Simulation summary

| Formula | Symmetry | System | Theory | Computed minimum direct band gap [eV] | measured |
|---|---|---|---|---|---|
| Al2GaP2As | Imm2 | (010) surface, 5.9 Å film | GGA-PBE | 0.741 | - |
| Zn$_{2}$CdSe$_{3}$ | P3m1 | (11$\bar{2}$0)-oriented surface, 6.1 Å slab | HSE06@PBE | 2.767 | - |
| CuPt-ordered Ga2PAs | R3m | (11-20) surface, 8.0 Å film | WC+SOC | 1.486 | GaP0.5As0.5 (alloy, F-43m): smallest direct gap 2.04 eV (polycrystal, 1e+17 carriers per cm³, 300 K, electroreflectance) |
| CdI2-type HfS$_{2}$ | - | - | optB86b-vdW | 1.766 | - |
| AgLiS | Cmcm | (100) surface, 6.8 Å film | HSE06@PBE | 3.183 | - |
| zincblende CdO | - | (110)-oriented surface, 7.1 Å slab | LDA | 0.566 | bulk CdO (Fm-3m): smallest direct gap 2.28 eV |
| Li$_{2}$O | Fm$\bar{3}$m | (111)-oriented surface, 10.7 Å slab | GLLB-SC | 7.739 | - |
| diamond-cubic Ge | Fd$\bar{3}$m | (001)-oriented surface, film thickness: 10.0 Å, termination: H | PBE+D3(BJ) | 1.113 | - |
| α-GaTe | - | 2D slab, 2-layer-thick film | PBE+D3(BJ) | 1.287 | GaTe (C2/m): band gap 1.67 eV (nanostructure, 4 layers, room-temperature photoluminescence peak) |
| MgGeN2 | R3m | (11-20) surface, 4.8 Å film | r²SCAN | 1.035 | MgGeN2 (Pna21): band gap 4.28 eV (film, optical transmittance) |
| Ga$_{2}$InAs$_{3}$ | P3m1 | (11$\bar{2}$0)-oriented surface, 6.2 Å slab | optB88-vdW | 0.738 | - |
| ordered Ge$_{0.25}$Si$_{0.75}$O$_{2}$ | Cmmm | (100)-oriented surface, 9.1 Å slab | PBEsol+D3(BJ) | 2.740 | - |